orthorhombic platinum lead antimonide Pt3Pb2Sb in Cmcm / r²SCAN+rVV10 / theoretical VBM–CBM gap: 0.00 eV
rhombohedral KNbO3 in R3m / DD-RSH-CAM with spin-orbit coupling / theoretical VBM–CBM gap: 4.62 eV
orthorhombic InO(OH) in Pmn21 / HSE06 hybrid DFT / theoretical VBM–CBM gap: 3.61 eV; vs experiment: optical gap = 3.7 eV (at an unstated temperature, by diffuse reflectance, on a powder)
tetragonal barium strontium oxide Ba4SrO4 in I4/m / r2SCAN meta-GGA / theoretical VBM–CBM gap: 0.00 eV
rhombohedral PbZrO3 in R3m / r²SCAN+rVV10 / theoretical VBM–CBM gap: 3.50 eV
orthorhombic hafnium titanium oxide HfTi5O12 in Cmmm / HSE06 hybrid DFT / theoretical VBM–CBM gap: 3.53 eV
TmOsH5 in Cmcm / HSE06 hybrid DFT (remark: 4f levels left out) / theoretical VBM–CBM gap: 2.59 eV
α-GeTe in R3m / HSE06 hybrid DFT / theoretical VBM–CBM gap: 0.75 eV; vs experiment: optical gap = 0.8 eV (crystalline, approximate absorption edge, probably Burstein-shifted above the true gap)
PbHfO3 in R3c / r2SCAN meta-GGA / theoretical VBM–CBM gap: 3.48 eV; vs experiment: PbHfO3 (perovskite, Pbam): band gap = 3.4 eV (optical measurement)
monoclinic (B3P4H16)(BF4) in Cm / HSE06 hybrid DFT / theoretical VBM–CBM gap: 6.91 eV
CaMg3Ge4As8 in P-4 / HSE06 hybrid DFT / theoretical VBM–CBM gap: 1.45 eV
rock salt GaN / HSE06 hybrid DFT / theoretical VBM–CBM gap: 1.94 eV; vs experiment: GaN (P63mc): band gap = 3.39 eV (bulk)
cubic Hg2Ge2O7 in Fd-3m / r²SCAN+rVV10 / theoretical VBM–CBM gap: 0.00 eV
TiCuGe in Pnma / r²SCAN+rVV10 / theoretical VBM–CBM gap: 0.00 eV
rhombohedral molybdenum oxide MoO3 in R3 / HSE06 hybrid DFT / theoretical VBM–CBM gap: 3.40 eV; vs experiment: MoO3 (α, orthorhombic, Pnma): optical gap = 3.1 eV (powder, 298 K, approximate, UV-Vis diffuse reflectance)
triclinic lanthanum bismuth technetium oxide La3Bi5Tc8O40 in P1 / r²SCANh / theoretical VBM–CBM gap: 2.90 eV